Computed values

We ran HSE on Sc3Sb2 [R-3m, #166] and found that its V/N is 25.7 Å3/atom.
We ran GGA-PBEsol on K2AgI2Br [Immm] and found that its V/N is 35.1 Å3/atom.
We ran PET-OMAD-S (machine-learned potential) on LiAgZnIn [F-43m] and found that its ΔEf is -0.19 eV per atom.
When Mg3Cu2In [P4/mmm, #123] (in the unit cell of Mg3Au2In) is calculated with MACE-MPA-0 (machine-learned potential), the frequency of the lowest Γ-point optical mode (negative values denote imaginary frequencies) is 55.13 cm^-1.
When Zr8Fe3Ge [P422, #89] is calculated with r²SCAN, the electronic density of states near the Fermi level (within about 0.4 eV) is 1.111 states/eV per atom, the spin polarization P close to the Fermi level is -9.72 % and the maximum local spin moment is 2.330 Bohr magnetons.
We ran HSE on ordered CsAuSe0.5Te0.25S0.25 [Imm2, #44] (in the unit cell of Rb4Au4Se2TeS) and found that its theoretical min. direct gap is 2.582 eV.
We ran GGA-PBEsol on Y2Pt3PdGa2 [P3m1, #156] and found that its electronic density of states near the Fermi level (within about 0.2 eV) is 0.500 states/eV per atom, its Hill-averaged shear modulus GH is 46.76 GPa, its isotropic Young's modulus in the Voigt–Reuss–Hill (VRH) scheme is 126.1 GPa, its C11 is 209.9 GPa, its C12 is 133.5 GPa and its C13 is 93.03 GPa.
We ran PET-MAD-S 1.6+D3(BJ) (machine-learned potential) on Cd4HgSTe4 [R3m] and found that its bulk modulus B is 43 GPa.
We ran GGA-PBEsol on Mo2RuAl9 [P312, #149] and found that its V/N is 14.9 Å3/atom.
We ran optB86b-vdW on Ir4Cu3 [R3] (at 5 GPa) and found that its V/N is 13.2 Å3/atom.
We ran GGA-PBEsol on Zn3Ge3P3SbAs2 [Cm, #8] and found that its electronic density of states near the Fermi level (within about 0.4 eV) is 0.089 states/eV per atom, its highest phonon frequency at q = 0 for the cell used in the calculation is 372.4 cm^-1 and its energy of mixing ΔE_mix (reference states: ZnGePAs and ZnGePSb, both in space group R3m) is 0.046 meV per atom.
We ran HSE on PtSb2 [Fm-3m, #225] and found that its V/N is 23.7 Å3/atom. When PtSb2 (Pa-3) is measured, the volume is 22.28 Å³/atom (diffraction).
When Cs2AuInH6 [Cm, #8] is calculated with PET-OMat-S (machine-learned potential), the ΔEf is -0.16 eV per atom.
When ordered Sc0.75Al0.25N [Pm-3m, #221] (2 GPa) is calculated with r²SCAN, the frequency of the lowest Γ-point optical mode (negative values denote imaginary frequencies) is -115.6 cm^-1.
When Au8Sn [I4/mmm, #139] (in the unit cell of Pt8Sn) is calculated with r²SCAN, the avg. NN distance rNN is 2.801 Å and the average of the 12 shortest interatomic distances from the Au site is 2.810 Å.
When LuWO4 [Cmmm, #65] is calculated with GGA-PBEsol, the V/N is 12.4 Å3/atom.
When CuSn5 [Cmmm, #65] is calculated with AM05, the ΔEf is 0.06 eV per atom.
When Cu2SiS3 [Imm2, #44] (-2.25% (010) biaxial strain, out-of-plane dimension fixed) is calculated with MACE-MPA-0 (machine-learned potential), the strain energy is 10.69 meV per atom and the mean in-plane stress σ∥ (positive = tensile) is -4.536 GPa.
When BaTaNbO6 [Cm] (+1.5% uniaxial strain along [001]) is calculated with r²SCAN, the low-frequency dielectric constant is 14.9.
We ran GGA-PBEsol on Li2Mg2TlGaO6 [C2, #5] and found that its electron effective mass is 0.30 m_0.
We ran HSE on calcium titanate-type MgAl2O4 (+2.25% uniaxial strain parallel to [100]) and found that its theoretical min. direct gap is 6.990 eV.
When NiAgAl [Cmcm, #63] (in the unit cell of NiCuAl) is calculated with r²SCAN (remark: without LO-TO splitting), the highest Γ-point phonon frequency is 435 cm^-1.
We ran GGA-PBEsol on fluorite-type PtSn2 [Fm-3m] (+2.4% biaxial strain in the (110) plane) and found that its electronic density of states near the Fermi level (within about 0.2 eV) is 0.375 states/eV per atom, its mean magnitude of the group velocity on the Fermi surface is 8.322 10⁵ m/s, its strain energy is 11.30 meV per atom and its mean in-plane stress σ∥ (positive = tensile) is 3.177 GPa.
When Pd2PtSe6 [R-3, #148] is calculated with r2SCAN+rVV10, the density is 8.066 g cm⁻³, the avg. NN distance rNN is 2.516 Å, the a-axis length is 6.490 Å, the unit cell dimension c is 14.93 Å, the mean interatomic distance between palladium and its 6 nearest neighbouring atoms is 2.524 Å and the mean interatomic distance between platinum and its 6 nearest neighbouring atoms is 2.514 Å.
We ran HSE on L12 NbRu3 [Pm-3m] (+2% uniaxial strain along [001], other dimensions held) (remark: without LO-TO splitting) and found that its highest Γ-point phonon frequency is 190 cm^-1.
When SrZn2Ag3 [P6/mmm, #191] (in the unit cell of SrMg2Ag3) is calculated with r²SCAN, the theoretical bandgap is 0.00 eV.
When TeSe3O8 [Ama2] (-1% uniaxial strain along [010]) is calculated with r2SCAN+D3(BJ), the a-axis length is 5.136 Å, the lattice constant b is 11.76 Å, the unit cell dimension c is 11.88 Å, the density is 4.557 g cm⁻³, the avg. NN distance rNN is 1.718 Å and the shortest Se nearest-neighbour distance is 1.636 Å.
We ran r²SCAN on PbMg2ZnSe4 [Pm, #6] (in the unit cell of PbCd2ZnSe4) (remark: without LO-TO splitting) and found that its highest Γ-point phonon frequency is 274 cm^-1.
We ran r²SCAN on CsCuSe [Cmcm, #63] (under uniaxial strain of +2.4% in the [100] direction, other dimensions fixed) and found that its avg. NN distance rNN is 2.738 Å, its shortest Se nearest-neighbour distance is 2.270 Å and its longest Se–X distance (X = first-shell neighbor) is 2.270 Å.
We ran rVV10 on ZrSn3S7Se [P3m1, #156] (strained +3.38% in shear between [11-20] and [1-100]) (remark: without LO-TO splitting) and found that its highest Γ-point phonon frequency is 328 cm^-1.
When In3GaSe3S [Cm] (+0.5% uniaxial strain along [001]) is calculated with SevenNet-0+D3(BJ) (machine-learned potential), the strain energy is 0.116 meV per atom and the uniaxial stress σ (positive in tension) is 0.273 GPa.
We ran SevenNet-l3i5 (machine-learned potential) on Si3Ge3N8 [R-3m] and found that its ΔEf is -0.50 eV per atom.